Computed values

TiMo3 (Immm); BEEF-vdW; D(E) averaged from about 0.4 eV below to about 0.4 eV above EF 0.732 states/eV per atom
Sn3PtS6Se2 (P3m1), -2.4% uniaxial strain along [11-20]; rVV10 (remark: doubtful: the gap is so narrow that the bands may be crossed or inverted); calculated minimum direct band gap 1.034 eV
WVSi2 (P4mm); hybrid DFT (HSE06); D(E) averaged from about 0.2 eV below to about 0.2 eV above EF 0.319 states/eV per atom; average Fermi velocity 5.086 10⁵ m/s
Fr2CuAgTiTe4 (C222); DFT-PBEsol; average volume per atom 33.5 A^3/atom
rhombohedral graphite (carbon), biaxially strained by -0.8% in the (0001) plane; r2SCAN+rVV10; ε⊥ (normal to the (0001) plane) -0.207 %
Sr3ZnO (Pm-3m); SCAN; D(E) averaged from about 0.2 eV below to about 0.2 eV above EF 0.911 states/eV per atom
SnHf2SiO8 (Cmmm); r2SCAN0; calculated minimum direct band gap 4.819 eV
CuAgGa2Br8 (C2); DFT (r2SCAN); min. optical phonon freq. at Γ (imag. as negative) 26.77 cm^-1; mean high-frequency relative permittivity 3.422; static refractive index n(0) averaged over directions 1.850
BaAl2Se2Te2 (Cccm); DFT (LDA) (remark: doubtful: it includes the strain energy of another functional's geometry); ΔEf -1.05 eV per atom
Mo2BGa (P63/mmc); PET-OMat-S (machine-learned potential); elastic constant C44 138.8 GPa; Poisson's ratio from the Hill-averaged bulk and shear moduli 0.268; polycrystalline P-wave velocity 6.097 km/s; transverse sound velocity vt of the polycrystalline aggregate 3.433 km/s; Debye temperature (elastic) 474.2 K
Ru2Ni4AlGe5 (I4/mmm); SevenNet-0 (machine-learned potential); average volume per atom 13.5 A^3/atom
NiIn2 (Fm-3m), +2% (001) biaxial strain, out-of-plane dimension fixed; r2SCAN+rVV10; D(E) averaged from about 0.2 eV below to about 0.2 eV above EF 0.440 states/eV per atom; average Fermi velocity 9.841 10⁵ m/s; energy difference ΔE with respect to the unstrained lattice 10.19 meV/atom; average in-plane stress (tensile positive) 4.012 GPa
Zr6Ti4CuAg (I4/mmm); MACE-MPA-0 (machine-learned potential); ΔEf 0.00 eV per atom
Sr3Cu2Mg2P4 (P-3m1); PET-OMAD-S (machine-learned potential); Voigt–Reuss–Hill shear modulus 43.47 GPa; Young's modulus (Voigt–Reuss–Hill average) 105.4 GPa; elastic constant C11 129.6 GPa; elastic constant C12 36.05 GPa; elastic constant C13 32.70 GPa; elastic constant C33 93.84 GPa
Zr4Si2CN (P-3m1); DFT-PBEsol; bulk modulus 170 GPa
V5Mo (P2/m); DFT (LDA); D(E) averaged from about 0.4 eV below to about 0.4 eV above EF 1.382 states/eV per atom
NiRe2O8 (nickel perrhenate) (P-3m1), biaxially strained by +3% in the (0001) plane; RS-DDH; maximum atom-resolved spin moment 1.779 Bohr magnetons
YNbO4 (P2/c); r2SCAN+D3(BJ) (remark: without LO-TO splitting); maximum zone-center phonon frequency (no LO-TO splitting) 809 cm^-1 [expt.: YNbO4 (M fergusonite (monoclinic), C2/c): highest zone-centre phonon = 832 cm⁻¹ (Raman-active modes only, Raman spectroscopy)]
2H-tungsten diselenide (P63/mmc); DFT (LDA); average volume per atom 19.6 A^3/atom [expt.: volume = 20.26 Å³/atom (diffraction)]
AuAlS2 (C2/c); DFT (r2SCAN); ΔEf -0.84 eV per atom
Ta4Nb3 (P6/mmm), biaxially strained by -3.6% in the (0001) plane; DFT (r2SCAN); ε⊥ (normal to the (0001) plane) 2.766 %
ZrHf2CN2 (Imm2); SOGGA; ΔEf -1.70 eV per atom
marcasite-type ruthenium dinitride, +4.5% strain along [001], no Poisson relaxation; DFT (r2SCAN); avg. NN distance rNN 1.574 Å; min. N–1NN distance 1.327 Å; longest N–neighbour distance in the first coordination sphere 1.327 Å
t-hafnium oxide, under uniaxial strain of +3% in the [001] direction; DD-RSH-CAM; calculated band gap 7.38 eV [expt.: HfO2 (phase not stated): band gap = 6.0 eV (gate dielectric)]
rock-salt strontium selenide (Fm-3m); DFT (LDA); average volume per atom 28.9 A^3/atom [expt.: volume = 30.23 Å³/atom (diffraction)]
Ti2CSi MAX phase; revTPSS (remark: doubtful); D(E) averaged from about 0.2 eV below to about 0.2 eV above EF 0.375 states/eV per atom
AuSn2Sb (R-3m), biaxially strained by +2% in the (0001) plane; DFT (r2SCAN); D(E) averaged from about 0.2 eV below to about 0.2 eV above EF 0.423 states/eV per atom; average Fermi velocity 9.800 10⁵ m/s; energy difference ΔE with respect to the unstrained lattice 2.865 meV/atom; average in-plane stress (tensile positive) 1.174 GPa
ThSi2-type yttrium disilicide (I41/amd), +1.5% (001) biaxial strain, out-of-plane dimension fixed; PET-OMat-S (machine-learned potential) (remark: without LO-TO splitting); maximum zone-center phonon frequency (no LO-TO splitting) 369 cm^-1
Sc2NiGa3 (P3m1); DFT-PBEsol; ΔEf -0.65 eV per atom
MgWPt2 (P4/mmm); DFT (r2SCAN); ΔEf -0.52 eV per atom
MgSc2ZrO6 (R3); vdW-DF-C09; conduction-band effective mass 2.04 m₀
Cd3Mg3S2Se4 (P3m1); DFT (r2SCAN); conduction-band effective mass 0.19 m₀